DFT results

crystal, symmetry, system, lab value, theory, remark, E_vac − E_CBM [eV]
wurtzite MgTe, No. 186, "(10-10) face, 12.0 Å film", -, HSE06@PBE, -, 3.12
ordered AlP0.5As0.5, No. 160, "(11-20) face, 3.9 Å film", -, RPBE, -, 3.61
ordered Ga0.5Al0.5As, No. 156, "(11-20) face, 12.0 Å film", -, r2SCAN, -, 3.93
AlSb, No. 216, "(110) face, 13.2 Å film", "electron affinity 3.65 eV (single crystal, (110) face, photoelectric threshold minus gap)", HSE06, -, 3.97
1T-HfS2, No. 164, "sheet, 2 layers", -, vdW-DF2, -, 5.37
α-quartz SiO2, -, "(0001) face, 9.1 Å film", SiO2 (amorphous): electron affinity 0.9 eV (298 K), HSE06@PBE, -, 4.12
gamma-LiAlO2, -, "(001) face, 9.4 Å film", -, HSE06@PBE, -, 2.14
Sc5AlN6, No. 12, "(100) face, 13.2 Å film", -, HSE06+D3(BJ), -, 2.70
Pt4SeS5Te2, -, sheet, -, PBE+D3(BJ), doubtful, 4.95
alpha-GeSe, No. 62, "sheet, 4 layers", GeSe (Pnma): electron affinity 4.27 eV (ionisation energy less the band gap), LDA, -, 4.00
InTe, No. 187, "sheet, 1 layer", -, SCAN, -, 3.81
Ge5Si, No. 44, "(010) face, 18.0 Å film, hydrogen-capped", -, HSE06@PBE, -, 3.46